First-principles data

We ran DFT-PBE on B2 nickel monoaluminide and found that its bulk modulus is 160 GPa. Experiment gives NiAl (Pm-3m) a bulk modulus of 158 GPa.

We ran DFT-PBE on Ga₂NAs (space group C2/m, #12) and found that its near-Fermi-level density of states (DOS, window half-width ≈ 0.2 eV) is 0.117 states/eV per atom.